DFT results

compound	space group	experimental value	method	result
cubic CsSnCl3	Pm-3m, No. 221	band gap 2.83 eV (cubic perovskite, powder, 300 K, UV-visible diffuse reflectance)	hybrid DFT (HSE06)	calculated direct band gap 1.14 eV; calculated band-gap energy (incl. SOC) 0.78 eV; calculated minimum direct band gap with spin-orbit coupling 0.78 eV
NiTa2O6	P321	-	r²SCAN+U	modulus of elasticity in shear 109 GPa; modulus of elasticity in tension 281 GPa; Poisson's ratio (μ) 0.29; mass per unit volume 8.70 g/cm3; K 225 GPa; universal anisotropy index A^U 0.19